First-principles data

Formula  Symmetry  Case  Functional  Remark  Result  experiment
tetragonal V₂MoAu  P4/nmm  -  r²SCAN+D3(BJ)  -  calculated band gap 0.00 eV  -
SrCuAgGeSSe3  P1  -  DFT (PBEsol)  without LO-TO splitting  highest zone-center phonon 363 cm⁻¹  -
β-Ge3N4  P63/m  -3% biaxial strain in the (10-10) plane, other dimensions held  DFT (PBEsol)  without LO-TO splitting  highest zone-center phonon 963 cm⁻¹  unstrained Ge3N4 (Fd-3m): highest zone-centre phonon = 854 cm⁻¹ (polycrystal, Raman)
Ag5Sn  C2  -  r²SCAN+SOC  -  density of states within about 0.2 eV of the Fermi level 0.277 states/eV per atom  -
monoclinic Na₂LaBiTeS₃  Pm  +1% strain along the [001] axis, no transverse cell relaxation  r²SCAN+rVV10+SOC  -  calculated band gap 1.59 eV  -
hexagonal In₃AsO₄  P6₃  -  hybrid DFT (HSE06)  -  elastic constant C13 7.06 GPa; elastic constant C33 36.64 GPa; elastic constant C44 13.67 GPa; Poisson's ratio (Hill average) 0.168; longitudinal speed of sound in a polycrystal 2.298 km/s; transverse speed of sound in a polycrystal 1.451 km/s  -
Na2In2SiGe3O12  P1  -  HISS+SOC  -  calculated band gap 5.70 eV  -
orthorhombic CaAgGa₂Si  Imm2  -  PET-OMat-S (machine-learned potential)  without LO-TO splitting  highest zone-center phonon 333 cm⁻¹  -